Relaxed structures from a DFT study of interstitial Co in Sc2O3 (Ia-3)

They can include metastable forms and reference structures, such as a clean host or a free molecule. Learned potentials proposed many of the starting structures, and made any amorphous part.

A periodic cell (CoO48Sc32, charge +5, atomic moments summing to 1.9 μB), relaxed in r2SCAN with forces of up to 0.12 eV/Å left:
81
Lattice="0 0 -9.8336 0 9.8336 0 9.8336 0 0" pbc="T T T"
O 6.302 3.632 -8.897
O 1.38 6.209 -8.87
O 8.398 8.481 -8.866
O 3.168 1.282 -8.805
Co 1.211 1.215 -8.633
O 9.155 1.275 -8.575
O 1.04 3.151 -8.557
O 5.853 6.323 -8.55
O 1.265 9.164 -8.568
O 6.209 0.969 -8.46
O 3.637 3.981 -8.497
O 3.954 8.439 -8.534
O 8.556 5.799 -8.443
Sc 4.918 2.492 -7.684
Sc 9.776 7.29 -7.691
Sc 6.994 4.921 -7.379
Sc 7.697 9.789 -7.352
Sc 2.156 4.917 -7.349
Sc 2.947 9.692 -7.229
Sc 4.948 7.334 -7.012
Sc 9.679 2.604 -6.895
O 1.282 1.036 -6.684
O 8.478 4.056 -6.252
O 3.625 5.824 -6.326
O 6.215 8.884 -6.321
O 3.982 1.342 -6.202
O 5.825 3.514 -6.213
O 0.945 6.301 -6.206
O 8.902 8.442 -6.204
O 8.439 1.303 -5.882
O 1.342 3.632 -5.867
O 6.305 6.2 -5.859
O 3.586 8.479 -5.782
Sc 2.493 2.154 -4.924
Sc 7.333 2.823 -4.89
Sc 4.924 4.922 -4.916
Sc 9.821 4.949 -4.888
Sc 2.462 6.993 -4.915
Sc 7.367 7.703 -4.915
Sc 4.954 9.82 -4.888
Sc 9.776 9.805 -4.889
O 6.32 1.287 -3.985
O 3.512 3.625 -4.016
O 8.43 6.209 -3.968
O 1.397 8.554 -4.037
O 0.97 1.38 -3.632
O 8.886 3.518 -3.626
O 3.979 6.301 -3.637
O 5.872 8.429 -3.631
O 3.632 0.945 -3.537
O 6.202 3.98 -3.535
O 1.288 5.85 -3.518
O 8.558 8.917 -3.523
Sc 9.83 7.34 -2.858
Sc 4.926 2.46 -2.847
Sc 2.148 9.777 -2.551
Sc 2.824 4.948 -2.504
Sc 7.704 4.924 -2.473
Sc 6.983 9.83 -2.499
Sc 9.786 2.486 -2.146
Sc 4.924 7.367 -2.137
O 8.483 0.972 -1.444
O 4.059 3.589 -1.362
O 1.305 3.947 -1.394
O 6.21 5.874 -1.411
O 0.97 8.401 -1.357
O 3.634 8.902 -1.4
O 5.802 1.396 -1.283
O 8.92 6.317 -1.282
O 3.517 6.215 -0.954
O 8.443 3.635 -0.939
O 6.316 8.557 -0.921
O 1.277 1.26 -0.678
Sc 9.556 9.562 -0.277
Sc 2.618 2.941 -0.15
Sc 7.293 2.148 -0.062
Sc 9.804 4.951 -0.064
Sc 2.486 7.698 -0.052
Sc 4.952 4.954 -0.019
Sc 7.341 6.983 -0.009
Sc 4.948 9.777 -0.034

A periodic cell (CoO48Sc32, charge +5, atomic moments summing to 3.8 μB), relaxed in r2SCAN with forces of up to 0.12 eV/Å left:
81
Lattice="0 0 -9.8336 0 9.8336 0 9.8336 0 0" pbc="T T T"
Sc 7.341 6.996 -9.831
O 3.424 1.28 -8.871
O 6.293 3.634 -8.89
O 1.381 6.223 -8.854
O 8.42 8.473 -8.844
Co 1.219 1.234 -8.599
O 8.967 1.341 -8.574
O 1.076 3.06 -8.553
O 1.276 9.214 -8.571
O 3.609 3.988 -8.501
O 5.865 6.324 -8.54
O 3.955 8.408 -8.541
O 6.208 0.961 -8.438
O 8.568 5.784 -8.433
Sc 4.922 2.474 -7.701
Sc 9.767 7.275 -7.668
Sc 6.984 4.925 -7.369
Sc 7.71 9.809 -7.353
Sc 2.171 4.951 -7.327
Sc 3.015 9.71 -7.276
Sc 4.958 7.344 -7.006
Sc 9.619 2.604 -6.904
O 1.301 1.06 -6.746
O 3.632 5.838 -6.313
O 6.213 8.895 -6.31
O 3.954 1.368 -6.188
O 5.826 3.516 -6.202
O 8.472 4.065 -6.236
O 0.952 6.304 -6.187
O 8.915 8.453 -6.187
O 1.338 3.619 -5.906
O 8.466 1.305 -5.847
O 6.31 6.208 -5.85
O 3.58 8.501 -5.795
Sc 2.497 2.175 -4.894
Sc 7.331 2.832 -4.873
Sc 4.938 4.932 -4.905
Sc 9.829 4.949 -4.875
Sc 2.472 7.01 -4.901
Sc 7.366 7.71 -4.91
Sc 4.949 9.83 -4.881
Sc 9.763 9.801 -4.84
O 6.321 1.291 -3.987
O 3.513 3.64 -4.006
O 8.44 6.212 -3.963
O 1.403 8.561 -4.015
O 0.975 1.391 -3.624
O 8.897 3.528 -3.612
O 3.988 6.315 -3.627
O 5.871 8.441 -3.624
O 3.633 0.957 -3.519
O 6.21 3.988 -3.526
O 1.293 5.853 -3.507
O 8.556 8.911 -3.504
Sc 4.947 2.462 -2.838
Sc 0.005 7.345 -2.847
Sc 6.983 0.01 -2.486
Sc 7.708 4.929 -2.465
Sc 2.831 4.96 -2.493
Sc 2.148 9.788 -2.526
Sc 9.805 2.503 -2.131
Sc 4.934 7.382 -2.123
O 8.505 0.987 -1.461
O 4.09 3.609 -1.366
O 1.335 3.94 -1.361
O 6.216 5.88 -1.397
O 3.634 8.905 -1.396
O 5.825 1.399 -1.282
O 8.921 6.331 -1.277
O 0.953 8.416 -1.336
O 8.462 3.651 -0.922
O 3.519 6.225 -0.945
O 6.342 8.562 -0.922
O 1.295 1.254 -0.648
Sc 9.532 9.581 -0.262
Sc 2.69 2.9 -0.168
Sc 9.818 4.989 -0.086
Sc 2.488 7.705 -0.053
Sc 7.332 2.145 -0.026
Sc 4.958 4.972 -0.013
Sc 4.946 9.81 -0.017

A periodic cell (CoO48Sc32, charge +1, atomic moments summing to 2 μB), relaxed in r2SCAN with forces of up to 0.14 eV/Å left:
81
Lattice="0 0 -9.8336 0 9.8336 0 9.8336 0 0" pbc="T T T"
Sc 4.896 0.04 -9.818
Sc 4.92 4.971 -9.826
Sc 9.825 4.963 -9.826
Sc 2.45 7.775 -9.83
O 3.491 1.331 -8.882
O 1.386 6.255 -8.894
O 8.448 8.585 -8.908
O 6.334 3.666 -8.837
O 8.838 1.47 -8.538
O 0.948 3.566 -8.544
O 3.614 4.045 -8.451
O 5.852 6.381 -8.54
O 3.964 8.485 -8.531
O 6.198 1.03 -8.401
O 8.545 5.917 -8.43
O 1.276 8.952 -8.438
Sc 4.801 2.512 -7.711
Sc 0.013 7.419 -7.725
Sc 2.794 0.025 -7.36
Co 7.376 2.507 -7.38
Sc 2.106 4.98 -7.376
Sc 7.018 5.071 -7.359
Sc 7.712 9.767 -7.372
Sc 0.102 2.493 -7.02
Sc 4.886 7.419 -7.012
O 1.288 0.961 -6.285
O 8.535 3.974 -6.334
O 3.624 5.887 -6.296
O 6.186 8.922 -6.303
O 3.953 1.437 -6.187
O 5.891 3.54 -6.196
O 0.935 6.354 -6.203
O 8.883 8.459 -6.195
O 8.399 1.334 -5.897
O 1.409 3.676 -5.851
O 6.286 6.257 -5.825
O 3.514 8.585 -5.841
Sc 4.905 0.042 -4.904
Sc 9.817 0.032 -4.907
Sc 2.449 2.146 -4.888
Sc 0.001 4.964 -4.915
Sc 4.905 4.95 -4.897
Sc 2.449 7.064 -4.906
Sc 7.362 7.766 -4.891
Sc 7.371 2.847 -4.801
O 6.302 1.323 -3.953
O 3.514 3.668 -3.964
O 8.435 6.246 -3.983
O 1.377 8.587 -3.977
O 0.917 1.433 -3.624
O 8.908 3.582 -3.616
O 3.976 6.346 -3.618
O 5.839 8.48 -3.616
O 3.614 0.977 -3.513
O 6.195 4.02 -3.486
O 1.282 5.895 -3.524
O 8.531 8.935 -3.516
Sc 4.893 2.496 -2.796
Sc 9.828 7.419 -2.808
Sc 2.091 0.04 -2.451
Sc 7.01 0.02 -2.453
Sc 2.803 4.966 -2.449
Sc 7.728 4.981 -2.449
Sc 0.01 2.511 -2.107
Sc 4.903 7.42 -2.094
O 8.54 0.986 -1.414
O 1.284 4.031 -1.387
O 6.204 5.906 -1.385
O 3.617 8.947 -1.379
O 5.823 1.418 -1.289
O 3.984 3.574 -1.276
O 8.896 6.356 -1.286
O 0.922 8.49 -1.281
O 1.385 1.338 -0.936
O 8.431 3.679 -0.949
O 3.523 6.25 -0.923
O 6.296 8.592 -0.918
Sc 7.36 2.154 -0.107
Sc 9.826 0.053 -0.002
Sc 2.449 2.86 -0.014
Sc 7.377 7.074 -0.009

A periodic cell (CoO48Sc32, atomic moments summing to 1 μB), relaxed in r2SCAN:
81
Lattice="0 0 -9.8336 0 9.8336 0 9.8336 0 0" pbc="T T T"
Sc 9.789 4.916 -9.823
Sc 2.444 7.673 -9.818
Sc 2.399 2.815 -9.733
O 3.496 1.277 -8.879
O 6.28 3.601 -8.919
O 1.366 6.191 -8.883
O 8.409 8.535 -8.9
O 5.802 6.273 -8.576
O 3.961 8.43 -8.557
O 6.184 0.914 -8.461
O 8.877 1.378 -8.549
O 0.878 3.544 -8.509
O 3.612 3.97 -8.427
O 8.502 5.87 -8.436
O 1.271 8.874 -8.443
Sc 4.909 2.433 -7.728
Sc 9.805 7.372 -7.729
Sc 2.082 4.919 -7.364
Sc 6.998 4.901 -7.401
Sc 2.791 9.813 -7.378
Sc 7.71 9.824 -7.385
Sc 9.807 2.443 -7.023
Sc 4.903 7.372 -7.047
O 1.275 0.931 -6.317
O 8.522 3.968 -6.328
O 3.618 5.862 -6.336
O 6.192 8.89 -6.325
O 3.981 1.369 -6.222
O 5.847 3.514 -6.225
O 0.911 6.3 -6.216
O 8.886 8.445 -6.21
O 8.433 1.278 -5.859
O 1.364 3.625 -5.857
O 6.318 6.213 -5.903
O 3.51 8.532 -5.861
Sc 2.466 2.127 -4.951
Sc 7.372 2.804 -4.945
Sc 4.926 4.936 -4.942
Sc 9.806 4.906 -4.935
Sc 2.442 7.001 -4.944
Sc 7.362 7.724 -4.937
Sc 4.909 9.818 -4.928
Sc 9.829 9.83 -4.917
O 3.577 3.665 -4.079
O 6.336 1.263 -4.006
O 8.414 6.195 -3.991
O 1.352 8.486 -4.021
O 3.64 0.95 -3.551
O 0.98 1.358 -3.587
O 8.884 3.507 -3.644
O 6.228 3.997 -3.559
O 3.95 6.31 -3.642
O 5.843 8.413 -3.639
O 1.26 5.828 -3.546
O 8.537 8.877 -3.529
Sc 4.997 2.456 -2.866
Sc 9.792 7.335 -2.824
Sc 2.763 4.895 -2.497
Sc 7.714 4.91 -2.465
Sc 2.088 9.647 -2.456
Sc 7.015 9.805 -2.467
Co 2.556 2.086 -2.289
Sc 9.776 2.469 -2.101
Sc 4.908 7.332 -2.119
O 8.52 0.912 -1.398
O 1.228 4.04 -1.351
O 6.177 5.814 -1.404
O 3.618 8.811 -1.395
O 5.856 1.379 -1.311
O 3.863 3.412 -1.346
O 8.847 6.308 -1.293
O 0.909 8.368 -1.276
O 3.498 6.144 -0.951
O 1.334 1.291 -0.909
O 8.395 3.619 -0.94
O 6.282 8.527 -0.948
Sc 4.874 0.006 -0.033
Sc 7.354 2.08 -0.007
Sc 4.885 4.876 -0.018
Sc 7.337 7.016 -0.005
Sc 9.811 9.81 -0.008

A periodic cell (CoO48Sc32, charge -1), relaxed in r2SCAN with forces of up to 0.19 eV/Å left:
81
Lattice="0 0 -9.8336 0 9.8336 0 9.8336 0 0" pbc="T T T"
O 3.51 1.28 -8.931
O 6.344 3.648 -8.919
O 1.412 6.21 -8.894
O 8.427 8.572 -8.884
O 8.892 1.416 -8.552
O 0.955 3.528 -8.555
O 5.886 6.332 -8.556
O 3.979 8.428 -8.569
O 6.215 0.915 -8.499
O 3.631 4.01 -8.473
O 8.578 5.891 -8.459
O 1.271 8.888 -8.47
Sc 4.919 2.472 -7.785
Sc 0.007 7.392 -7.729
Sc 7.698 0.04 -7.358
Sc 2.134 4.911 -7.373
Sc 7.08 4.963 -7.388
Sc 2.781 9.792 -7.399
Sc 0.022 2.466 -7.036
Sc 4.922 7.363 -7.034
O 1.26 0.926 -6.336
O 8.634 4.024 -6.332
O 3.643 5.835 -6.312
O 6.199 8.883 -6.32
O 3.845 1.205 -6.226
O 6.048 3.681 -6.215
O 0.956 6.327 -6.212
O 8.897 8.453 -6.213
O 8.472 1.31 -5.853
O 1.417 3.634 -5.862
O 6.326 6.249 -5.865
O 3.494 8.468 -5.896
Co 5.093 2.308 -5.51
Sc 0.009 0.011 -4.928
Sc 2.464 2.116 -4.922
Sc 7.476 2.858 -4.909
Sc 0.041 4.937 -4.919
Sc 4.924 4.906 -4.917
Sc 2.47 7.01 -4.915
Sc 7.385 7.736 -4.93
Sc 4.873 9.753 -4.9
O 6.278 1.328 -4.025
O 8.461 6.226 -3.991
O 1.4 8.547 -3.988
O 3.478 3.65 -3.907
O 0.922 1.393 -3.624
O 8.963 3.573 -3.605
O 3.983 6.332 -3.618
O 5.888 8.417 -3.613
O 3.602 0.904 -3.475
O 6.244 4.029 -3.47
O 1.295 5.874 -3.506
O 8.55 8.921 -3.529
Sc 4.907 2.478 -2.828
Sc 0.002 7.397 -2.821
Sc 2.091 0.007 -2.458
Sc 7.013 0.025 -2.487
Sc 7.754 4.942 -2.454
Sc 2.814 4.941 -2.44
Sc 0.015 2.471 -2.099
Sc 4.929 7.379 -2.1
O 8.542 0.951 -1.409
O 1.302 3.992 -1.387
O 6.228 5.884 -1.385
O 3.621 8.883 -1.404
O 5.855 1.403 -1.312
O 3.995 3.543 -1.276
O 8.917 6.336 -1.287
O 0.924 8.447 -1.288
O 6.324 8.566 -0.951
O 1.383 1.297 -0.931
O 8.46 3.642 -0.935
O 3.545 6.214 -0.922
Sc 4.913 0.006 -0.021
Sc 9.811 0.012 -0.002
Sc 7.372 2.113 -0.018
Sc 2.473 2.818 -0.01
Sc 0.019 4.93 -0.001
Sc 4.944 4.93 -0.005
Sc 7.391 7.056 -0.009
Sc 2.461 7.727 -0.016

A periodic cell (CoO48Sc32, charge -1), relaxed in r2SCAN with forces of up to 0.14 eV/Å left:
81
Lattice="0 0 -9.8336 0 9.8336 0 9.8336 0 0" pbc="T T T"
Sc 2.429 2.78 -9.812
O 3.56 1.296 -8.931
O 6.29 3.623 -8.898
O 1.397 6.137 -8.927
O 8.368 8.516 -8.93
O 8.838 1.42 -8.551
O 3.979 8.415 -8.56
O 1.259 8.708 -8.622
O 0.921 3.525 -8.543
O 8.508 5.807 -8.47
O 5.83 6.297 -8.547
O 6.187 0.928 -8.447
O 3.618 3.968 -8.435
Sc 4.914 2.452 -7.73
Sc 9.804 7.312 -7.745
Sc 2.885 0.005 -7.379
Sc 7.729 0.008 -7.38
Sc 2.102 4.913 -7.377
Sc 6.997 4.914 -7.378
Co 0.641 9.795 -7.336
Sc 9.811 2.497 -7.019
Sc 4.915 7.385 -7.021
O 8.514 4.017 -6.29
O 3.618 5.868 -6.322
O 6.199 8.906 -6.308
O 3.981 1.421 -6.19
O 5.829 3.539 -6.206
O 0.92 6.299 -6.214
O 8.877 8.448 -6.215
O 1.262 1.113 -6.109
O 6.298 6.213 -5.858
O 8.368 1.32 -5.823
O 1.399 3.686 -5.831
O 3.567 8.543 -5.82
Sc 4.915 0.02 -4.912
Sc 9.8 0.029 -4.865
Sc 2.451 2.154 -4.862
Sc 7.354 2.829 -4.913
Sc 4.9 4.939 -4.918
Sc 9.824 4.928 -4.914
Sc 2.427 7.059 -4.947
Sc 7.364 7.736 -4.923
O 6.298 1.303 -3.956
O 3.53 3.657 -3.958
O 8.417 6.208 -3.987
O 1.379 8.558 -3.978
O 0.947 1.419 -3.553
O 8.884 3.529 -3.624
O 3.952 6.325 -3.643
O 5.838 8.445 -3.638
O 3.629 0.955 -3.504
O 6.188 3.998 -3.518
O 1.277 5.866 -3.526
O 8.51 8.876 -3.5
Sc 4.913 2.467 -2.797
Sc 9.82 7.376 -2.817
Sc 2.097 0.002 -2.454
Sc 7.003 0 -2.457
Sc 2.789 4.918 -2.462
Sc 7.718 4.92 -2.463
Sc 9.816 2.46 -2.095
Sc 4.91 7.369 -2.128
O 8.512 0.955 -1.415
O 1.276 3.97 -1.398
O 6.186 5.841 -1.405
O 3.625 8.876 -1.412
O 5.83 1.385 -1.287
O 3.954 3.513 -1.282
O 8.885 6.304 -1.297
O 0.939 8.425 -1.349
O 3.526 6.181 -0.964
O 6.293 8.53 -0.963
O 1.376 1.278 -0.929
O 8.408 3.63 -0.942
Sc 2.447 7.68 -0.051
Sc 7.35 2.105 -0.005
Sc 4.899 4.901 -0.004
Sc 9.82 4.897 -0.009
Sc 7.354 7.008 -0.01
Sc 4.909 9.815 -0.007
Sc 9.806 9.824 -0.019

A periodic cell (CoO48Sc32, atomic moments summing to 1.1 μB), relaxed in r2SCAN with forces of up to 0.15 eV/Å left:
81
Lattice="0 0 -9.8336 0 9.8336 0 9.8336 0 0" pbc="T T T"
Sc 4.913 0.062 -9.81
Sc 2.472 2.846 -9.826
Sc 9.814 4.946 -9.813
Sc 4.925 4.953 -9.809
Sc 2.462 7.772 -9.815
O 3.524 1.339 -8.866
O 1.385 6.245 -8.892
O 8.462 8.555 -8.919
O 6.355 3.649 -8.817
O 8.942 1.397 -8.58
O 0.968 3.57 -8.545
O 5.841 6.372 -8.53
O 3.981 8.496 -8.528
O 6.259 1.004 -8.447
O 3.635 4.044 -8.436
O 8.53 5.898 -8.423
O 1.29 8.939 -8.436
Sc 0.01 7.399 -7.729
Sc 4.912 2.522 -7.635
Co 7.52 2.44 -7.5
Sc 2.81 0.042 -7.362
Sc 2.125 4.973 -7.369
Sc 7.725 9.76 -7.382
Sc 6.974 5.027 -7.331
Sc 0.117 2.489 -7.031
Sc 4.884 7.428 -7.003
O 8.488 3.954 -6.354
O 1.311 0.96 -6.276
O 3.596 5.934 -6.282
O 6.19 8.934 -6.302
O 3.969 1.425 -6.168
O 0.911 6.335 -6.206
O 8.894 8.454 -6.195
O 5.642 3.737 -6.125
O 8.431 1.325 -5.928
O 1.409 3.678 -5.844
O 6.276 6.297 -5.809
O 3.506 8.595 -5.837
Sc 4.904 0.041 -4.903
Sc 9.817 0.045 -4.915
Sc 2.469 2.161 -4.886
Sc 7.264 2.853 -4.938
Sc 9.808 4.937 -4.924
Sc 2.416 7.077 -4.911
Sc 7.362 7.776 -4.894
Sc 4.875 5.034 -4.832
O 6.287 1.325 -3.969
O 8.424 6.241 -3.986
O 1.362 8.591 -3.977
O 3.481 3.695 -3.921
O 8.862 3.553 -3.654
O 0.933 1.435 -3.635
O 3.897 6.422 -3.57
O 5.839 8.476 -3.609
O 3.616 0.981 -3.506
O 6.175 4.029 -3.479
O 1.25 5.882 -3.528
O 8.532 8.937 -3.521
Sc 4.888 2.512 -2.797
Sc 9.817 7.409 -2.807
Sc 2.103 0.035 -2.453
Sc 7.007 0.028 -2.465
Sc 7.719 4.963 -2.467
Sc 2.778 4.98 -2.424
Sc 0.01 2.51 -2.136
Sc 4.905 7.429 -2.07
O 8.556 0.973 -1.442
O 1.279 4.022 -1.379
O 6.202 5.899 -1.383
O 3.626 8.952 -1.366
O 5.831 1.426 -1.306
O 3.981 3.575 -1.264
O 8.893 6.345 -1.283
O 0.95 8.46 -1.293
O 1.404 1.33 -0.952
O 8.439 3.673 -0.97
O 3.533 6.246 -0.891
O 6.31 8.596 -0.915
Sc 7.39 2.142 -0.115
Sc 0.009 0.034 -0.018
Sc 7.373 7.055 -0.002

A periodic cell (CoO48Sc32, atomic moments summing to 1 μB), relaxed in r2SCAN with forces of up to 0.14 eV/Å left:
81
Lattice="0 0 -9.8336 0 9.8336 0 9.8336 0 0" pbc="T T T"
Sc 7.356 2.119 -9.83
Sc 2.421 2.776 -9.816
Sc 4.91 4.903 -9.827
Sc 9.823 4.905 -9.831
Sc 7.377 7.036 -9.816
Sc 2.488 7.685 -9.826
O 3.532 1.28 -8.909
O 6.298 3.629 -8.891
O 1.393 6.152 -8.91
O 8.488 8.569 -8.886
O 4.041 8.438 -8.555
O 8.821 1.435 -8.527
O 0.917 3.525 -8.533
O 5.849 6.304 -8.535
O 6.172 0.94 -8.444
O 3.612 3.964 -8.437
O 8.523 5.836 -8.443
O 1.41 8.688 -8.362
Co 0.292 0.229 -7.778
Sc 4.91 2.464 -7.728
Sc 9.815 7.304 -7.697
Sc 2.103 4.908 -7.378
Sc 7 4.917 -7.367
Sc 2.879 9.825 -7.388
Sc 7.657 0.016 -7.333
Sc 9.797 2.536 -6.984
Sc 4.91 7.363 -7.014
O 1.304 0.963 -6.297
O 8.51 4.031 -6.27
O 3.617 5.85 -6.307
O 6.17 8.882 -6.285
O 3.987 1.399 -6.202
O 5.831 3.529 -6.198
O 0.934 6.298 -6.191
O 8.84 8.393 -6.166
O 8.384 1.311 -5.789
O 1.385 3.649 -5.83
O 6.293 6.198 -5.839
O 3.521 8.54 -5.845
Sc 4.901 0.002 -4.906
Sc 2.451 2.12 -4.913
Sc 7.346 2.831 -4.896
Sc 4.898 4.918 -4.907
Sc 9.821 4.933 -4.895
Sc 2.45 7.025 -4.919
Sc 7.348 7.707 -4.895
Sc 9.78 9.83 -4.896
O 6.275 1.301 -3.971
O 3.506 3.63 -3.969
O 8.424 6.207 -3.954
O 1.371 8.543 -4
O 0.928 1.395 -3.651
O 8.88 3.54 -3.621
O 3.967 6.312 -3.621
O 5.834 8.446 -3.616
O 3.618 0.945 -3.524
O 6.181 3.991 -3.499
O 1.285 5.857 -3.51
O 8.53 8.892 -3.491
Sc 4.898 2.465 -2.795
Sc 9.828 7.359 -2.812
Sc 6.991 0.014 -2.474
Sc 2.126 9.819 -2.497
Sc 2.801 4.911 -2.446
Sc 7.709 4.924 -2.436
Sc 0 2.487 -2.139
Sc 4.921 7.369 -2.103
O 8.51 0.992 -1.453
O 1.279 3.975 -1.391
O 6.203 5.861 -1.371
O 3.634 8.878 -1.403
O 5.842 1.403 -1.29
O 3.953 3.513 -1.273
O 8.888 6.322 -1.275
O 0.982 8.395 -1.31
O 1.396 1.277 -1.011
O 8.427 3.635 -0.941
O 3.533 6.189 -0.937
O 6.329 8.551 -0.939
Sc 9.794 9.814 -0.223
Sc 4.92 0 -0.018

A periodic cell (CoO48Sc32, charge +5, atomic moments summing to 1.8 μB), relaxed in r2SCAN with forces of up to 0.10 eV/Å left:
81
Lattice="0 0 -9.8336 0 9.8336 0 9.8336 0 0" pbc="T T T"
Sc 2.481 2.809 -9.83
O 6.292 3.647 -8.95
O 3.525 1.291 -8.91
O 1.407 6.199 -8.872
O 8.201 8.491 -8.685
O 8.882 1.397 -8.559
O 3.923 8.421 -8.591
O 0.963 3.514 -8.543
O 3.652 4.018 -8.469
O 6.072 6.498 -8.508
O 1.261 8.938 -8.472
O 6.182 0.992 -8.43
O 8.505 6.074 -8.185
Sc 4.88 2.474 -7.735
Sc 0.224 7.396 -7.661
Sc 2.799 0.025 -7.399
Sc 7.689 0.213 -7.358
Sc 7.081 4.692 -7.405
Sc 2.136 4.88 -7.364
Co 7.386 7.369 -7.382
Sc 4.713 7.343 -7.102
Sc 0.055 2.43 -7.029
O 6.266 8.664 -6.577
O 1.284 0.886 -6.295
O 8.588 3.913 -6.334
O 3.675 5.801 -6.291
O 8.699 8.239 -6.255
O 3.973 1.391 -6.221
O 5.887 3.508 -6.205
O 1.013 6.317 -6.174
O 6.569 6.247 -6.078
O 1.411 3.613 -5.854
O 3.53 8.539 -5.892
O 8.477 1.258 -5.813
Sc 0.029 0.011 -4.865
Sc 4.858 0.019 -4.902
Sc 2.455 2.095 -4.935
Sc 7.404 2.786 -4.892
Sc 4.907 4.843 -4.9
Sc 0.015 4.902 -4.92
Sc 2.494 7.021 -4.881
Sc 7.386 7.665 -4.711
O 6.295 1.268 -4.03
O 3.543 3.615 -3.999
O 1.409 8.53 -3.968
O 8.44 6.164 -3.915
O 4.03 6.285 -3.651
O 5.823 8.452 -3.684
O 0.935 1.372 -3.629
O 8.912 3.512 -3.625
O 3.63 0.92 -3.541
O 6.222 3.96 -3.522
O 1.306 5.841 -3.521
O 8.563 8.863 -3.514
Sc 4.938 2.441 -2.818
Sc 0.038 7.35 -2.792
Sc 7.034 0.038 -2.492
Sc 2.824 4.917 -2.477
Sc 2.112 9.82 -2.454
Sc 7.735 4.866 -2.438
Sc 9.832 2.464 -2.112
Sc 4.896 7.388 -2.139
O 8.546 0.944 -1.408
O 1.307 3.983 -1.39
O 6.206 5.876 -1.416
O 3.629 8.897 -1.409
O 5.858 1.392 -1.305
O 4 3.533 -1.302
O 0.904 8.454 -1.279
O 8.946 6.287 -1.246
O 3.525 6.21 -0.963
O 6.329 8.574 -1.015
O 1.393 1.29 -0.933
O 8.474 3.637 -0.9
Sc 7.384 7.073 -0.218
Sc 4.905 4.894 -0.066
Sc 4.92 0.003 -0.01
Sc 0.029 0.062 -0.03
Sc 7.366 2.12 -0.038
Sc 0.079 4.886 -0.028
Sc 2.44 7.719 -0.049
